When LiZn2InTe4 [I-42m, No. 121] (under 0.5 GPa pressure) is calculated with HSE06@PBE, the calculated smallest direct gap is 1.973 eV.

When WMoS3Se [P3m1, No. 156] (-1.5% equibiaxial strain in (0001)) is calculated with PBE+D3(BJ), the calculated smallest direct gap is 1.324 eV.

When SiGe [P3m1, No. 156] (uniaxial strain ∥ [11-20]: +1.2%) is calculated with LDA, the calculated smallest direct gap is 0.496 eV.

We ran LDA on rhombohedral Ba2BiSbO6 (+1.6% equibiaxial strain in (10-10)) and found that its calculated smallest direct gap is 2.611 eV.

When rhombohedral lanthanum aluminate [R-3c, No. 167] is calculated with PBE, the calculated smallest direct gap is 4.091 eV. As measured, it has a band gap of 5.6 eV (single crystal, optical measurement).

We ran HSE06 on SnSi3S8 [C2, No. 5] (+1.8% shear deformation between [010] and [001]) and found that its calculated smallest direct gap is 3.356 eV.

We ran HSE06@PBE on BP [P-6m2] (+2% biaxial strain in the (0001) plane) and found that its calculated smallest direct gap is 1.321 eV. Experimentally, BP (F-43m) has a smallest direct gap of 4.25 eV (film, photo- and electroreflectance).

We ran PBEsol on CaMg2Sb2 [P-3m1, No. 164] and found that its calculated smallest direct gap is 1.382 eV.

When CsKPdBr4 [Pmmm, No. 47] is calculated with LDA, the calculated smallest direct gap is 1.058 eV.

When ScYAl2N4 [Pm] (on the lattice of ScInAl2N4) is calculated with HSE06, the calculated smallest direct gap is 3.993 eV.

When SrFe2HfO6 [R3, No. 146] (+3% equibiaxial strain in (0001)) is calculated with r2SCANh, the calculated smallest direct gap is 3.163 eV and the largest spin moment on one atom is 4.101 μB.

We ran HSE06 on Sc2ReO5 [P4/n] (on the lattice of Y2ReO5) and found that its calculated smallest direct gap is 2.017 eV.

We ran r2SCAN+rVV10 on Bi4Se3 [R-3m, No. 166] (remark: doubtful: the gap is so narrow that the bands may be crossed or inverted) and found that its calculated smallest direct gap is 0.111 eV.

When Li2TaNbS6 [R3] is calculated with TPSS, the calculated smallest direct gap is 0.987 eV.

We ran HSE06 on Cu4TiS4 [I-42m, No. 121] (-4.5% equibiaxial strain in (001)) and found that its calculated smallest direct gap is 2.731 eV.

When Sr3LaTa3O12 [R3m, No. 160] is calculated with HSE06@PBE, the calculated smallest direct gap is 5.022 eV.